Calculated properties

According to DFT-PBEsol, Sc2GaYN4 (Imm2) has a computed smallest direct gap of 0.281 eV.

According to PET-OMat-S (machine-learned potential), tetragonal KNbO3 (+1% uniaxial strain along [100]) has a volume per atom of 13.7 Å^3/atom. When unstrained KNbO3 (P4mm) is measured, the volume is 12.98 Å³/atom (diffraction).

According to MACE-MPA-0 (machine-learned potential), PbCd5S2Se4 (Cm, #8) (-0.75% uniaxial strain along [010]) has an energy relative to the unstrained structure of 0.172 meV per atom and a uniaxial stress (tension positive) of -0.241 GPa.

According to rVV10, demicheleite-(Br) (BiSBr) (Pnma) (remark: without LO-TO splitting) has a highest Γ-point phonon frequency of 272 1/cm. Experimentally, it has a highest zone-centre phonon of 287 cm⁻¹ (at room temperature, by Raman spectroscopy, on crystals).

According to GFN1-xTB (tight binding), GeSi5 (P3m1) has a K0 of 83 GPa.

According to DFT-r2SCAN, ordered Sc0.5Al0.5N (P3m1, #156) has a volume per atom of 12.4 Å^3/atom.

At the SCAN level, InSb (P4/mmm, #123) shows an electronic density of states near the Fermi level (within about 0.2 eV) of 0.546 states/eV per atom.

At the DFT-PBE level, BaZrPb2Se7 (Imma, #74) (at 3 GPa) shows a computed E_gap of 0.00 eV.

According to DFT-PBEsol, ScTaInC (P3m1) (P3m1 order with 33% unlike pairs) has a theoretical density of 8.988 g/cm3, a mean NN distance of 2.410 Å, a lattice parameter a of 3.204 Å and a c-axis lattice parameter of 29.32 Å.

At the DFT (LDA) level, Ti2HfO5 (Cm, #8) shows an electronic density of states near the Fermi level (within about 0.4 eV) of 0.348 states/eV per atom.

According to DFT-HSE06, Li3PS4 (I-42m, #121) has a computed smallest direct gap of 3.983 eV.

According to DFT-PBEsol, L10 NiPt (P4/mmm, #123) has a net magnetic moment μ of 0.50 μB per atom. Experiment gives Ni0.5Pt0.5 (alloy, Fm-3m) a saturation moment per atom of 0.22 μB (average moment per atom).

At the DFT-PBE level, Na2CoPb2 (I41/amd, #141) shows a lattice parameter a of 4.697 Å and a c-axis lattice parameter of 22.96 Å.

At the DFT (LDA) level, Ta3VO10 (Pm, #6) shows a volume per atom of 15.8 Å^3/atom.

At the HSE06@PBE level, NaTaSO2 (P4/mmm) (-1% biaxial strain in the (110) plane) shows a computed E_gap of 2.56 eV.

At the DFT-PBE level, MgMnGe (P4/nmm, #129) shows a lattice parameter a of 3.883 Å, a c-axis lattice parameter of 6.511 Å, a theoretical density of 5.137 g/cm3, a mean NN distance of 2.592 Å, a min. Mn–1NN distance of 2.488 Å and a longest Mn bond length in the first coordination shell of 2.902 Å. Experiment gives MgMnGe (P4/nmm) a = 3.963, c = 6.55 Å (diffraction).

At the DFT-r2SCAN level, Nb3WMo3 (R3m, #160) (+3% biaxial strain in the (0001) plane) shows a volume per atom of 17.7 Å^3/atom.

At the DFT-PBEsol level, AuInSe2 (P3m1, #156) shows an E_form of -0.21 eV atom⁻¹.

According to DFT-PBEsol, MgZnGe2O4 (Pm) (Pm order with 42% unlike pairs) has an energy relative to the Pm ordering with 50% unlike pairs of -99.18 meV per atom.

At the DFT-PBEsol level, TiTa3O8 (P2/m, #10) shows an electronic density of states near the Fermi level (within about 0.4 eV) of 0.448 states/eV per atom, a spin polarisation near the Fermi level of 14.51 % and a largest local magnetic moment (spin contribution) of 0.310 Bohr magnetons.

At the HSEsol level, Na2TiF6 (P-3m1, #164) shows a computed smallest direct gap of 6.768 eV.

At the DFT-r2SCAN level, HfZrTiO6 (P3m1) shows an E_form of -3.55 eV atom⁻¹.

At the SevenNet-0 (machine-learned potential) level, BaCaF4 (R-3m) shows a polycrystalline shear modulus in the Voigt-Reuss-Hill approximation of 20.63 GPa, a VRH Young's modulus of 55.71 GPa, a C11 of 80.30 GPa, a C12 of 56.37 GPa, a C13 of 45.40 GPa and a C33 of 102.3 GPa.

According to PBE+D3(BJ), MoReS2Se2 (P3m1, #156) has an electronic density of states near the Fermi level (within about 0.2 eV) of 0.476 states/eV per atom.